Calculated properties

HSE gives hexagonal delafossite CuScO₂ (temperature: 300) a HSE06 lattice thermal conductivity κ_lat in the c direction at 300 K from the phonon Boltzmann equation of 49.41 W/(m K).

PBEsol, with HSE06's band energies predicts that hexagonal La2O3 in P-3m1 (carriers: electrons) has an acoustic phonon contribution to electron resistivity (to the nearest 5%) of 0.00 % and a HSE06 electron DOS effective mass of 1.89 m0.

GW (G0W0 from r2SCAN) gives wurtzite AlAs in P63mc (start: r²SCAN) a computed energy gap of 2.77 eV. Measurements on AlAs (F-43m) find a band gap of 2.17 eV (indirect, approximate).

r2SCAN with the gap of HSE06, with independent particles gives K8Ba4Y4Se11SI3Br in Pm an extinction coefficient κ of the film at a wavelength of 193 nm of 1.19 and a thin-film refractive index (n) at λ = 193 nm of 2.23.

GGA-PBEsol predicts that Ba₆SrBi₃F₈ in #123 has a shear modulus of elasticity of 20 GPa and an elastic modulus (E) of 52 GPa.

r²SCAN predicts that the (20-21) surface of Nb4As3N in P63/mmc has a surface energy γ of 1.85 J m⁻².

GGA-PBEsol gives TiTa3C2N2 in R-3m a shear modulus of elasticity of 203 GPa and an elastic modulus (E) of 505 GPa.

r2SCAN+U gives LiNiO₂ in #141 an enthalpy of formation of -1.48 eV/atom. When LiNiO2 (R-3m) is measured, the formation enthalpy is -593.2 kJ/mol (powder, 298 K, high-temperature oxide melt drop solution calorimetry).

r²SCAN gives the PbNb₂O₆ (0001) surface in #163 (remark: may be polar) a surface energy γ of 1.11 J m⁻².

GGA-PBEsol predicts that Ca2Y6SbSe7 in Fm-3m has a volume of 24.2 Å³/atom.

r²SCAN predicts that Sr₃UO₆ in #14 has a shear modulus of elasticity of 45 GPa and an elastic modulus (E) of 118 GPa.

r2SCAN with independent particles and G0W0's gap, at long wavelengths gives LiLuMg₁₈Se₁₆S₄ in #83 a zero-frequency birefringence at the independent-particle level of 0.006 and a static refractive index in the independent-particle approximation of 2.28.

r2SCAN+rVV10 predicts that InSnSiAs in #160 has a volume of 27.6 Å³/atom.

r²SCAN gives La₄Nb₄W₅O₂₇ in #123 a shear modulus of elasticity of 91 GPa and an elastic modulus (E) of 240 GPa.

HSE06, on the structure from r2SCAN, of the electrons alone, at long wavelengths predicts that Cs₃PO₄ in #62 has a n_HSE06 of 1.617 and a HSE06-calculated refractive-index anisotropy Δn of 0.009.

r²SCAN gives Ca2FeMo3O12 in I41/a a maximum atomic magnetic moment μ_max of 3.53 μ_B, a magnetic polarization J of 0.00 T and an energetic preference for ferromagnetism over the lowest-lying alternative ordering of -4 meV per magnetic atom.